DFT results

Hf2Co2H (001) surface (Cmce)
functional: DFT-PBEsol
work function: 4.08 eV

Cs8CrO5(N3)3F (011) surface (P1), spin polarization neglected
functional: r²SCAN+rVV10
remark: perhaps lowered by a distortion
surface energy: 0.23 J/m2

CoNiCu (P-3m1), double counting: fixed, bands: pbesol, kelvin: 600
functional: PBEsol+DMFT at 600 K with a fixed double counting, paramagnetic
paramagnet's gap by DMFT: 0.0 eV
mass enhancement by DMFT: 1.99
electronic heat capacity coefficient γ by DMFT, per formula unit: 26.3 mJ/(mol K²)
paramagnet's largest lasting local moment along one axis by DMFT: 0.76 μB
largest instantaneous local moment along one axis by DMFT: 1.61 μB

HgCd2TeSe2 (Imm2)
functional: DFT-r2SCAN
density: 6.33 g/cm³
energy above competing phases: 36 meV/atom

Cu3MgSi4O12 (Pmna)
functional: r²SCAN+U
remark: the magnetic order is undecided
largest atomic moment: 0.74 μB
magnetisation: 0.00 T
lead of parallel spins over the best other order: -2 meV per magnetic atom

FeNi6B3 (10-11) surface (P63mc)
functional: DFT-PBEsol
surface energy: 2.65 J/m2

Cu3Mg4Fe3Sb2O15 (P-62m)
functional: r²SCAN+U
magnetisation with spins free to turn: 0.00 T
net moment per magnetic atom with spins free to turn: 0.00 μB

Li3Ba2SrBi3 (P63/mcm)
functional: DFT-HSE06
bulk modulus in HSE06: 29 GPa
shear modulus in HSE06: 24 GPa
Young's modulus in HSE06: 56 GPa

Cs3Ag3Bi2 (0001) surface (R-3m)
functional: DFT-r2SCAN
surface energy: 0.16 J/m2

VCo7 (P-6m2)
functional: DFT-r2SCAN
density: 8.87 g/cm³
energy above competing phases: 66 meV/atom
cohesive energy: 4.69 eV/atom
states at Fermi level: 0.81 per eV per atom

Ni2FeO2(BO3) (Cmcm)
functional: r²SCAN+U
volume: 9.4 Å³/atom
experiment: Ni2FeO2(BO3) (Pbam): volume 9.38 Å³/atom (diffraction)

ZrMnGe (210) surface (Pnma)
functional: DFT-r2SCAN
work function: 4.31 eV

CoVWN4 (Imm2)
functional: DFT-r2SCAN
magnetic moment: 0.29 μB/atom

Sc2CO (P63mc)
functional: DFT-r2SCAN
magnetic moment: 0.00 μB/atom

Zn2Ga2O5 (P-1)
functional: DFT-r2SCAN
magnetic moment: 0.00 μB/atom

divanadium carbide (P-3m1)
functional: DFT-r2SCAN
formation energy: -0.56 eV/atom
experiment: V2C (phase not stated): formation enthalpy -147.5 kJ/mol, or -0.5096 eV/atom (298 K)

MgCdSi (P3)
functional: DFT-r2SCAN
volume: 21.2 Å³/atom

Zr3CoZn (P4/mmm)
functional: DFT-r2SCAN
volume: 18.7 Å³/atom

Mg2(BO3)(OH) (Pnma)
functional: the RPA on the volume (on r²SCAN's orbitals)
volume by the RPA: 8.85 Å³ per atom

ZnPtO2 (P42/m)
functional: DFT-r2SCAN
density: 9.82 g/cm³
energy above competing phases: 130 meV/atom
cohesive energy: 4.16 eV/atom

rock-salt magnesium sulphide
functional: DFT-r2SCAN
volume: 17.6 Å³/atom
experiment: volume 17.61 Å³/atom (diffraction)

NaLaFe2O6 (R32)
functional: DFT-r2SCAN
magnetic moment: 0.76 μB/atom

Fe7CoB16 (Pm)
functional: DFT-r2SCAN
bulk modulus: 322 GPa

Fe24AsS23 (P4mm)
functional: DFT-r2SCAN
formation energy: -0.52 eV/atom